DFT (LDA) run on monoclinic ordered Si₁.₅Ge₁.₅N₄ (Pm, no. 6), -0.5% equibiaxial strain in (001) finished: hole mass (harmonic mean over directions) = 1.225 m_e
DFT (r2SCAN) run on TaMoO4, sheet, -1.5% biaxial strain in its plane finished: density of states within about 0.2 eV of the Fermi level = 0.303 states/eV per atom
DFT (LDA) run on monoclinic ordered In₀.₇₅Ga₀.₂₅Te₀.₂₅Se₀.₇₅ (Cm, no. 8), -1% uniaxial strain parallel to [001] finished: energy relative to the unstrained cell = 0.514 meV/atom, uniaxial stress, positive in tension = -0.581 GPa
optB88-vdW run on monoclinic W₃Ta₂Ti (P2/m, no. 10), +2.4% equibiaxial strain in (100) finished: density of states within about 0.2 eV of the Fermi level = 1.062 states/eV per atom, energy relative to the unstrained cell = 19.68 meV/atom, mean in-plane stress, positive in tension = 7.565 GPa
DFT-PBEsol run on trigonal AlGa₂Sb₃ (P3m1, no. 156) finished: lattice constant a = 4.332 Å, lattice constant c = 10.61 Å, density = 5.120 g/cm³, mean distance to the nearest neighbour = 2.649 Å
SevenNet-0 (machine-learned potential) run on chalcopyrite MgSiN₂ finished: shear modulus (Hill average) = 87.01 GPa, Young's modulus (Hill average) = 223.6 GPa, elastic constant C11 = 280.4 GPa, elastic constant C12 = 115.8 GPa, elastic constant C13 = 148.9 GPa, elastic constant C33 = 188.9 GPa; vs observed: MgSiN2 (Pna21): shear modulus 113 GPa (powder), Young's modulus 281 GPa (ceramic)
vdW-DF-cx run on monoclinic MnCdS₂ (Cm, no. 8), lattice fixed to that of CdZnS₂ finished: magnetic moment = 1.25 μB per atom
Stillinger-Weber (force field) run on trigonal ZnHgCdS₃ (P3m1, no. 156) finished: lowest optical phonon at the zone centre (negative if imaginary) = 62.81 cm⁻¹